Simulation summary

Crystal; Symmetry; Case; Functional; Remark; Result; experimental value
ordered Hg0.5Zn0.5Se; P6_3mc; -; vdW-DF2; -; formation energy per atom -0.5 eV per atom; -
ZnTe; -; (001)-plane biaxial strain: -0.5%; WC; -; calculated E_g 1.2 eV; unstrained ZnTe (F-43m): band gap 2.39 eV (2 K)
Cr2Pt2SnSb; R3m; -; PET-OMat-S (machine-learned potential); not the ground state; formation energy per atom -0.2 eV per atom; -
AlScCu2O4; C2/m; +1% [010] uniaxial strain, lateral dimensions fixed; r2SCAN meta-GGA; doubtful; orientationally averaged effective hole mass (harmonic average) 4.871 mₑ; -
KFeS2; C2/c; -; DFT (PBE); -; calculated minimum direct energy gap 0.693 eV; -
NaO3Cl; P21/m; -; rSCAN; doubtful; orientationally averaged effective hole mass (harmonic average) 3.719 mₑ; -
NbHfSnPbO6; F-43m; -; DFT (PBEsol); -; "volumetric mass density 8.562 g/cm^3; nearest-neighbor distance averaged over all atoms 2.182 Å; a 8.133 Å; average Nb-site bond length (6 nearest neighbors) 2.001 Å"; -
Ni4Pt2FeCo; Pmmm; -; DFT (PBEsol); doubtful: it includes the strain energy of another functional's geometry; formation energy per atom -0.1 eV per atom; -
PdPtSe4; P2_1/c; -; DFT (PBEsol); -; "a 5.731 Å; unit-cell parameter b 5.863 Å; lattice constant c 7.808 Å; volumetric mass density 7.816 g/cm^3; nearest-neighbor distance averaged over all atoms 2.421 Å; β (conventional cell) 90.68 °"; -
Cd6S5Se; P-3m1; -; MACE-MPA-0 (machine-learned potential); -; "G_VRH 29.59 GPa; VRH Young's modulus 77.59 GPa; c11 106.7 GPa; c12 48.44 GPa; c13 49.51 GPa; c33 107.2 GPa"; -
VS2; -; nanosheet, +2% equibiaxial in-plane strain; PBE+U; -; net magnetic moment μ 0.3 μ_B/atom; -
Cs2S; P6_3/mmc; fixed Cs2Se cell; DFT (PBEsol); -; calculated minimum direct energy gap 2.010 eV; -
GeS2-II; -; -; DFT (PBEsol); -; CBM effective mass 0.82 mₑ; -
Mg4SnSiO8; P2/m; at 12 GPa; DFT (PBE); -; "a 5.040 Å; unit-cell parameter b 2.915 Å; lattice constant c 9.073 Å; volumetric mass density 4.642 g/cm^3; nearest-neighbor distance averaged over all atoms 1.927 Å; minimum first-shell distance around Mg 1.951 Å"; -
Ni7Pt2Fe2Mn; Pmmm; ε_[001] = +2%, uniaxial; PET-OMat-S (machine-learned potential); -; "E_strain 2.288 meV per atom; σ (uniaxial, tension positive) 3.120 GPa"; -
Li2ClF; P4/mmm; ε_[100] = +3%, uniaxial; DFT (PBE); -; calculated minimum direct energy gap 6.570 eV; -